Computed values

quartz-type AlAsO4, ε_biax = +3% in the (0001) plane by HSE03 → theoretical smallest direct gap 5.393 eV
Ag2Na3Cl5 in C2/m, monoclinic, -0.75% [001] uniaxial strain by PBE → theoretical smallest direct gap 2.675 eV
rhombohedral Al4C3 in R-3m by WC → theoretical smallest direct gap 1.918 eV
AlB3N2As2 in Pmm2, orthorhombic by PBE0@PBE → theoretical smallest direct gap 2.362 eV
hexagonal ZnTe in P6_3mc, hexagonal, ε_biax = -0.5% in the (0001) plane by HSE06@PBE → theoretical smallest direct gap 1.938 eV [experimental value: ZnTe (P63mc): band gap = 2.3 eV (nanostructure, micro-photoluminescence of single nanowires at room temperature)]
Li2ZnTiH8 in P-1, -1.5% uniaxial strain along [001] by PBEsol → theoretical smallest direct gap 1.208 eV
WMoO6 in P4mm, +1% biaxial strain in the (001) plane by PBE → theoretical smallest direct gap 0.180 eV
Al3As2Sb in I-4m2 by LDA → theoretical smallest direct gap 1.169 eV
RbKPtI6 in F-43m by HSE06@PBE → theoretical smallest direct gap 0.974 eV
4H-SiC in P63mc by PBE → theoretical smallest direct gap 3.341 eV [experimental value: SiC (cubic, F-43m): smallest direct gap = 6.0 eV (300 K)]
WS2 in P63/mmc, -2% biaxial strain in the (0001) plane by GFN1-xTB (tight binding) → theoretical smallest direct gap 2.413 eV [experimental value: unstrained WS2 (P63/mmc): smallest direct gap = 1.97 eV (spectroscopic ellipsometry)]
forsterite (Mg2SiO4), at p = 5 GPa by HSE06@PBE → theoretical smallest direct gap 6.976 eV [experimental value: Mg2SiO4 (forsterite, Pnma) at ambient pressure: band gap = 8.8 eV (298 K, approximate value)]
Hf2PbBaO6 in P4/mmm, tetragonal by GW (G0W0@PBE) → theoretical smallest direct gap 4.297 eV
PbAlS2F in P4/mmm, +4.5% shear strain between [001] and [100] by rSCAN → theoretical smallest direct gap 1.030 eV
SnPdCe in F-43m, cubic by HSE06 → theoretical smallest direct gap 0.752 eV
wurtzite ZnO in P6_3mc, hexagonal, -1% [0001] uniaxial strain by PBE0@PBE → theoretical smallest direct gap 3.195 eV [experimental value: unstrained ZnO (P63mc): band gap = 3.37 eV (300 K)]